compound, space group, method, result, experiment
Nb3Al (triniobium aluminide), P63/mmc, DFT (r2SCAN), r.m.s. velocity on the Fermi surface 2.86 10⁵ m/s; intraband plasma frequency for a-axis polarisation 2.99 eV; plasma energy along the b direction 2.99 eV; intraband plasma frequency for c-axis polarisation 5.25 eV, -
CaF2-type platinum dialuminide, -, DFT (r2SCAN), mean atomic volume 17.1 Å³/atom, volume 17.20 Å³/atom (diffraction)
B2 ScAg, Pm-3m, DFT (r2SCAN), "plasma energy ħω_p (r2SCAN) 5.37 eV; r2SCAN resistivity of a square wire of width 8 nm at 300 K 27.2 uOhm cm; electrical resistivity due to phonon scattering at 77 K, calculated with Ziman's formula and the r2SCAN functional 4.23 uOhm cm; Drude relaxation time at 300 K (r2SCAN) 8.3 fs; phonon-limited (1/ρ)(dρ/dT) at T = 300 K 0.346 % per K; resistivity anisotropy ρ_max/ρ_min (r2SCAN) 1.00", -
Ti2TaAlC2, P63/mmc, DFT (r2SCAN), compression modulus 181 GPa, -